DFT results

Task: estimate the PBE+D3(BJ) result for BiPTe2 in P3m1 (on the lattice of BiAsTe2) (remark: doubtful).
Answer: polycrystalline shear modulus in the Voigt-Reuss-Hill approximation 24.83 GPa, VRH Young's modulus 60.25 GPa, elastic stiffness coefficient c$_{11}$ 77.35 GPa, elastic stiffness coefficient c$_{12}$ 16.77 GPa, elastic stiffness coefficient c$_{13}$ 22.56 GPa and elastic stiffness coefficient c$_{33}$ 44.69 GPa

Task: estimate the PET-OMat-S (machine-learned potential) result for Ni$_2$RuCoZr$_2$Si$_4$ in C222.
Answer: polycrystalline shear modulus in the Voigt-Reuss-Hill approximation 79.73 GPa and VRH Young's modulus 207.1 GPa

Task: estimate the PET-OMat-S (machine-learned potential) result for AlSc$_4$Y$_3$N$_8$ in Pmmm.
Answer: polycrystalline shear modulus in the Voigt-Reuss-Hill approximation 124.8 GPa and VRH Young's modulus 302.4 GPa

Task: estimate the MACE-MPA-0 (machine-learned potential) result for Ni$_3$PtGe$_4$ in Pm.
Answer: polycrystalline shear modulus in the Voigt-Reuss-Hill approximation 48.51 GPa and VRH Young's modulus 128.8 GPa

Q: What does SevenNet-l3i5+D3(BJ) (machine-learned potential) give for MoSeTe in P$\bar{6}$m2?
A: The polycrystalline shear modulus in the Voigt-Reuss-Hill approximation is 16.31 GPa, the VRH Young's modulus is 43.76 GPa, the elastic stiffness coefficient c$_{11}$ is 118.5 GPa, the elastic stiffness coefficient c$_{12}$ is 65.30 GPa, the elastic stiffness coefficient c$_{13}$ is 14.88 GPa and the elastic stiffness coefficient c$_{33}$ is 50.28 GPa.

Task: estimate the PET-OMAD-S (machine-learned potential) result for TaPtSi2 in Pmn21.
Answer: polycrystalline shear modulus in the Voigt-Reuss-Hill approximation 50.28 GPa and VRH Young's modulus 139.0 GPa

Task: estimate the PET-OMAD-S (machine-learned potential) result for MoVTiN$_3$ in P3m1.
Answer: polycrystalline shear modulus in the Voigt-Reuss-Hill approximation 129.5 GPa, VRH Young's modulus 339.4 GPa, elastic stiffness coefficient c$_{11}$ 472.9 GPa, elastic stiffness coefficient c$_{12}$ 178.6 GPa, elastic stiffness coefficient c$_{13}$ 237.9 GPa and elastic stiffness coefficient c$_{33}$ 439.4 GPa

Task: estimate the PET-MAD-S 1.6 (machine-learned potential) result for Ga$_6$P$_2$AsSb$_3$ in P3m1.
Answer: polycrystalline shear modulus in the Voigt-Reuss-Hill approximation 36.76 GPa, VRH Young's modulus 91.45 GPa, elastic stiffness coefficient c$_{11}$ 112.0 GPa, elastic stiffness coefficient c$_{12}$ 34.46 GPa, elastic stiffness coefficient c$_{13}$ 28.98 GPa and elastic stiffness coefficient c$_{33}$ 127.4 GPa

Q: What does PET-OMat-S (machine-learned potential) give for HgGeSeTe in P4/mmm?
A: The polycrystalline shear modulus in the Voigt-Reuss-Hill approximation is 22.65 GPa, the VRH Young's modulus is 59.54 GPa, the elastic stiffness coefficient c$_{11}$ is 92.24 GPa, the elastic stiffness coefficient c$_{12}$ is 49.89 GPa, the elastic stiffness coefficient c$_{13}$ is 29.55 GPa and the elastic stiffness coefficient c$_{33}$ is 82.75 GPa.

Task: estimate the PET-MAD-S 1.6 (machine-learned potential) result for Ga$_2$InSb$_2$As in Imm2.
Answer: polycrystalline shear modulus in the Voigt-Reuss-Hill approximation 28.46 GPa, VRH Young's modulus 71.86 GPa, Voigt-Reuss-Hill Poisson ratio ν$_{VRH}$ 0.263, empirical Vickers hardness estimate 4.297 GPa, isotropic aggregate V$_P$ 4.003 km/s and isotropic aggregate V$_S$ 2.271 km/s

Task: estimate the r2SCAN+rVV10+SOC result for Zn$_3$SeTe$_2$ in I$\bar{4}$m2.
Answer: polycrystalline shear modulus in the Voigt-Reuss-Hill approximation 26.19 GPa, VRH Young's modulus 68.06 GPa, elastic stiffness coefficient c$_{11}$ 98.65 GPa, elastic stiffness coefficient c$_{12}$ 26.46 GPa and elastic stiffness coefficient c$_{13}$ 45.34 GPa

Q: What does DFT (PBE) give for wurtzite InN (remark: doubtful)?
A: The polycrystalline shear modulus in the Voigt-Reuss-Hill approximation is 52.94 GPa, the VRH Young's modulus is 138.8 GPa, the elastic stiffness coefficient c$_{11}$ is 199.8 GPa, the elastic stiffness coefficient c$_{12}$ is 93.95 GPa, the elastic stiffness coefficient c$_{13}$ is 76.40 GPa and the elastic stiffness coefficient c$_{33}$ is 208.2 GPa.
As measured, it has a C12 of 104 GPa (298 K). As measured, InN (P63mc) has a C11 of 225 GPa (film, grazing-incidence inelastic x-ray scattering), a C13 of 108 GPa (film, grazing-incidence inelastic x-ray scattering) and a C33 of 265 GPa (film, grazing-incidence inelastic x-ray scattering).

Task: estimate the GFN1-xTB (tight binding) result for diamond-cubic Ge.
Answer: polycrystalline shear modulus in the Voigt-Reuss-Hill approximation 33.02 GPa, VRH Young's modulus 85.50 GPa, elastic stiffness coefficient c$_{11}$ 104.2 GPa, elastic stiffness coefficient c$_{12}$ 51.92 GPa, elastic stiffness coefficient c$_{44}$ 38.59 GPa and Voigt-Reuss-Hill Poisson ratio ν$_{VRH}$ 0.295
As measured, Ge (Fd-3m) has a shear modulus of 52 GPa (300 K, sqrt(C44(C11-C12)/2) from single-crystal constants), a Young's modulus of 138 GPa, a C11 of 129.2 GPa (single crystal, 273 K, high purity), a C12 of 48.3 GPa (diamond, 300 K), a C44 of 68 GPa (single crystal, 298 K, adiabatic) and a Poisson's ratio of 0.27 (diamond, 300 K).

Q: What does GFN1-xTB (tight binding) give for Ga$_2$PAs in R3m?
A: The polycrystalline shear modulus in the Voigt-Reuss-Hill approximation is 33.58 GPa, the VRH Young's modulus is 85.49 GPa, the elastic stiffness coefficient c$_{11}$ is 112.7 GPa, the elastic stiffness coefficient c$_{12}$ is 41.72 GPa, the elastic stiffness coefficient c$_{13}$ is 33.48 GPa and the elastic stiffness coefficient c$_{33}$ is 122.1 GPa.

Task: estimate the DFT (LDA) result for MoCaSr$_2$O$_6$ in Fm$\bar{3}$m.
Answer: polycrystalline shear modulus in the Voigt-Reuss-Hill approximation 57.57 GPa, VRH Young's modulus 152.2 GPa, elastic stiffness coefficient c$_{11}$ 305.8 GPa, elastic stiffness coefficient c$_{12}$ 61.39 GPa and elastic stiffness coefficient c$_{44}$ 32.91 GPa

Q: What does DFT (PBEsol) give for 3C-SiC?
A: The polycrystalline shear modulus in the Voigt-Reuss-Hill approximation is 185.3 GPa, the VRH Young's modulus is 434.9 GPa, the elastic stiffness coefficient c$_{11}$ is 388.9 GPa, the elastic stiffness coefficient c$_{12}$ is 138.4 GPa and the elastic stiffness coefficient c$_{44}$ is 241.0 GPa.
Experimentally, it has a shear modulus of 168 GPa (β, single crystal, unrelaxed, resolved on {111}<110> slip system, from measured elastic constants), a Young's modulus of 450 GPa (polycrystal, CVD, average of commercial grades), a C11 of 390 GPa (cubic), a C12 of 142 GPa (cubic) and a C44 of 256 GPa (cubic).

Q: What does MACE-MPA-0 (machine-learned potential) give for CoNiSn4 in P4/mmm?
A: The polycrystalline shear modulus in the Voigt-Reuss-Hill approximation is 33.49 GPa, the VRH Young's modulus is 88.16 GPa, the elastic stiffness coefficient c$_{11}$ is 124.1 GPa, the elastic stiffness coefficient c$_{12}$ is 73.01 GPa, the elastic stiffness coefficient c$_{13}$ is 44.92 GPa and the elastic stiffness coefficient c$_{33}$ is 145.8 GPa.

Task: estimate the MACE-MPA-0 (machine-learned potential) result for TiGe in F$\bar{4}$3m (with the lattice vectors of SnGe).
Answer: polycrystalline shear modulus in the Voigt-Reuss-Hill approximation 1.92 GPa, VRH Young's modulus 5.65 GPa, elastic stiffness coefficient c$_{11}$ 37.44 GPa, elastic stiffness coefficient c$_{12}$ 26.99 GPa and elastic stiffness coefficient c$_{44}$ 0.83 GPa

Q: What does EAM (force field) give for CoAl$_2$ in P4/mmm (remark: doubtful: the cell's symmetry or starting geometry may have kept it from a lower structure)?
A: The polycrystalline shear modulus in the Voigt-Reuss-Hill approximation is 30.64 GPa, the VRH Young's modulus is 83.15 GPa and the ω$_{max}$(Γ) of the simulation cell is 366.6 cm-1.

Task: estimate the PBE+D3(BJ) result for CdO in P4$_2$/mnm.
Answer: polycrystalline shear modulus in the Voigt-Reuss-Hill approximation 11.87 GPa, VRH Young's modulus 33.97 GPa, total energy per atom referenced to the zinc-blende (B3) structure 18.61 meV per atom and Voigt-Reuss-Hill Poisson ratio ν$_{VRH}$ 0.431

Task: estimate the PET-OMat-S (machine-learned potential) result for Ge$_3$Si$_3$N$_8$ in R3.
Answer: polycrystalline shear modulus in the Voigt-Reuss-Hill approximation 121.9 GPa, VRH Young's modulus 308.0 GPa, elastic stiffness coefficient c$_{11}$ 406.1 GPa, elastic stiffness coefficient c$_{12}$ 133.3 GPa, elastic stiffness coefficient c$_{13}$ 108.8 GPa and elastic stiffness coefficient c$_{33}$ 439.8 GPa

Q: What does MACE-MPA-0 (machine-learned potential) give for CdZnPbGeO6 in R3?
A: The polycrystalline shear modulus in the Voigt-Reuss-Hill approximation is 38.91 GPa, the VRH Young's modulus is 106.4 GPa, the elastic stiffness coefficient c$_{11}$ is 245.5 GPa, the elastic stiffness coefficient c$_{12}$ is 135.2 GPa, the elastic stiffness coefficient c$_{13}$ is 81.58 GPa and the elastic stiffness coefficient c$_{33}$ is 164.1 GPa.

Q: What does DFT (r2SCAN) give for β-CaGe$_2$?
A: The polycrystalline shear modulus in the Voigt-Reuss-Hill approximation is 39.02 GPa, the VRH Young's modulus is 95.19 GPa, the elastic stiffness coefficient c$_{11}$ is 112.9 GPa, the elastic stiffness coefficient c$_{12}$ is 33.01 GPa, the elastic stiffness coefficient c$_{13}$ is 32.23 GPa and the elastic stiffness coefficient c$_{33}$ is 91.34 GPa.

Q: What does DFT (PBEsol) give for GaTlPAs in Pmm2 (remark: doubtful)?
A: The polycrystalline shear modulus in the Voigt-Reuss-Hill approximation is 32.08 GPa, the VRH Young's modulus is 82.02 GPa, the Voigt-Reuss-Hill Poisson ratio ν$_{VRH}$ is 0.278, the isotropic aggregate V$_P$ is 4.048 km/s, the isotropic aggregate V$_S$ is 2.243 km/s and the elastic-constant Debye temperature T$_D$ is 255.3 K.